Computed values

ScAuSe2 (space group R-3m) by HSE => cell volume per atom 26 A^3/atom
delafossite AgAlO2 (space group R-3m, no. 166) by LDA => cell volume per atom 11 A^3/atom; vs experimental value: AgAlO2 (P63/mmc): volume = 11.09 Å³/atom (diffraction)
ReFeB2 (space group Amm2, no. 38) by TM => cell volume per atom 9 A^3/atom
ZrS2 (space group R-3m), +1% biaxial strain in the (0001) plane by r²SCAN+D3(BJ) => cell volume per atom 23 A^3/atom
Sc3C2 (space group P-3m1, no. 164) by TM => cell volume per atom 16 A^3/atom
Ba2LaAsO6 (space group C2/m, no. 12) by r²SCAN+D3(BJ)-ATM => cell volume per atom 15 A^3/atom
Ta2V2AlSn (space group C2/m, no. 12) by r²SCAN => cell volume per atom 16 A^3/atom
Ti4N4At3Br (space group Fmm2, no. 42) by r²SCAN+D3(BJ) => cell volume per atom 21 A^3/atom
Mg2SiO4 (space group Cmc21), +2.4% biaxial strain in the (001) plane by MS0 => cell volume per atom 9 A^3/atom; vs experimental value: unstrained Mg2SiO4 (Pnma): volume = 10.37 Å³/atom (295 K, diffraction)
Ag2ZnHfTe4 (space group I-42m, no. 121) by r²SCAN => cell volume per atom 32 A^3/atom
Cd3Zn4Se7 (space group R3) by r²SCAN => cell volume per atom 25 A^3/atom
ordered Sn0.5Ge0.2Si0.3 (space group Imm2, no. 44) by HISS => cell volume per atom 27 A^3/atom
Ba4SiGeS4Se4 (space group Pm), -1.5% uniaxial strain along [010] by GGA-PBEsol => cell volume per atom 28 A^3/atom
MgAl2Se4 (space group I-42m, no. 121), biaxially strained by -1.5% in the (001) plane by TM => cell volume per atom 24 A^3/atom
CsNa2Sb (space group R-3m, no. 166) by r²SCAN => cell volume per atom 39 A^3/atom
IrRh (space group P-6m2) by r²SCAN => cell volume per atom 14 A^3/atom
In2Al3As3P2 (space group Imm2, no. 44) by r²SCAN => cell volume per atom 24 A^3/atom
Hf6Mo3TlIn2 (space group Cmmm, no. 65) by GGA-PBEsol => cell volume per atom 20 A^3/atom
LaAgIn5 (space group P4/mmm, no. 123) by HISS+SOC => cell volume per atom 26 A^3/atom
BaVF6 (space group R-3m) by MACE-MPA-0 (machine-learned potential) => cell volume per atom 15 A^3/atom
CdGa2O4 (space group P-42m) by r²SCAN+D4 => cell volume per atom 14 A^3/atom
PbSnSSe (space group P2/m), -0.8% biaxial strain in the (010) plane by HSEsol+SOC => cell volume per atom 25 A^3/atom
L12 PtNi3 (space group Pm-3m, no. 221), biaxially strained by +0.5% in the (001) plane by MEAM (force field) => cell volume per atom 12 A^3/atom
Ca2CoNiN2 (space group Pmmm, no. 47) by OFR2 => cell volume per atom 14 A^3/atom
Ba3BSbO3 (space group P63/mmc) by r²SCAN => cell volume per atom 25 A^3/atom
NaAl2S3I (space group Cm, no. 8) by MACE-MPA-0 (machine-learned potential) => cell volume per atom 27 A^3/atom
ZB InP, biaxially strained by -1.5% in the (110) plane by TM => cell volume per atom 25 A^3/atom; vs experimental value: unstrained InP (F-43m): volume = 25.03 Å³/atom (diffraction)
KLiMgTe2 (space group I-4m2, no. 119) by PET-OMAD-S (machine-learned potential) => cell volume per atom 30 A^3/atom
Nb2Au (space group P4/nmm, no. 129) by r²SCAN+SOC => cell volume per atom 18 A^3/atom
In2C3N6 (space group C2/m, no. 12), uniaxial strain ∥ [100]: +1.5% by GGA-PBEsol => cell volume per atom 12 A^3/atom
Na2TeSOF4 (space group Cm, no. 8) by SevenNet-l3i5+D3(BJ) (machine-learned potential) => cell volume per atom 17 A^3/atom
PdCuSn4 (space group P4/mmm, no. 123) by r²SCAN => cell volume per atom 22 A^3/atom